crystal; symmetry; functional; volume [Å³ per atom]; experiment
Pd2ZrSn; Fm-3m; HSE06; 17.8; -
HoPt3; Pm-3m; OFR2; 16.7; volume 16.78 Å³/atom (diffraction)
europium hexaboride (EuB6); Pm-3m; revPBE; 10.4; volume 10.51 Å³/atom (diffraction)
Cs3Bi2I6Cl3; P-3m1; rev-vdW-DF2; 41.9; -
AuCu3-type LaPd3; -; revPBE; 19.4; volume 18.85 Å³/atom (diffraction)
dimercury dichloride (HgCl); I4/mmm; r²SCAN; 28.2; volume 27.35 Å³/atom (diffraction)
Rb2AgVS4; Fddd; revPBE; 32.3; volume 28.16 Å³/atom (diffraction)
lanthanum copper oxyselenide (LaCuOSe); P4/nmm; PBE0; 18.2; volume 18.19 Å³/atom (diffraction)
alpha-silver gallate; -; revPBE; 12.8; AgGaO2 (Pna21): volume 13.59 Å³/atom (293 K, diffraction)
hexagonal Mn3Ge; P63/mmc; r2SCAN0; 16.6; -
CeRhIn5; P4/mmm; r2SCAN+rVV10; 23.2; -
Rb3Nb2AsSe11; Cc; PBE0; 31.3; volume 29.12 Å³/atom (diffraction)
Bi3O4Cl; C2/c; revPBE+D3; 18.5; volume 18.66 Å³/atom (293 K, diffraction)
sylvanite AgAuTe4; -; r2SCAN+rVV10, at 300 K with vibrations; 28.7; volume 27.81 Å³/atom (diffraction)
C15 ZrFe2; Fd-3m; r²SCAN; 14.9; volume 14.83 Å³/atom (diffraction)
tetragonal thallium monoselenide; -; PBE; 30.4; volume 28.02 Å³/atom (diffraction)
SnGeS3; P2_1/c; r2SCAN+D3; 24.7; volume 24.47 Å³/atom (diffraction)
δ-yttrium sesquisulfide; -; HSE06+D3; 22.8; volume 23.57 Å³/atom (293 K, diffraction)
Na2Ti2Sb2O; I4/mmm; SCAN; 20.2; volume 20.40 Å³/atom (diffraction)
3R-zirconium(II) chloride; -; r2SCANh; 22.5; volume 21.33 Å³/atom (diffraction)
barium zinc oxysulfide (BaZnOS); Cmcm; HSEsol; 18.9; volume 19.47 Å³/atom (240 K, diffraction)
lanthanum orthoferrite perovskite; Pnma; BEEF-vdW; 12.6; volume 12.10 Å³/atom (50 K, diffraction)
tetragonal thallium indium selenide; I4/mcm; HSEsol; 27.3; volume 27.77 Å³/atom (diffraction)
α-potassium hydrogen fluoride; I4/mcm; vdW-DF-cx; 13.8; volume 13.68 Å³/atom (diffraction)
gillespite (BaFeSi4O10); -; revPBE; 15.2; volume 14.19 Å³/atom (diffraction)
scheelite-type PbWO4; I41/a; optB88-vdW; 15.3; volume 14.99 Å³/atom (290 K, diffraction)
layered LiVO2; R-3m; r2SCAN+D4; 8.7; -
FeGe(OH)6; P1; B3LYP; 7.9; -
thallium gallium ditelluride (TlGaTe2); I4/mcm; optB86b-vdW; 30.6; volume 30.48 Å³/atom (diffraction)
ScAu2; I4/mmm; r2SCAN0; 18.1; -
RhSi; P21/c; PET-OMATPES (a learned potential that was trained on r2SCAN), at its own relaxed structure and not DFT's; 13.3; volume 13.04 Å³/atom (diffraction)
Li4GeS4; Pnma; PBE; 19.0; volume 18.59 Å³/atom (diffraction)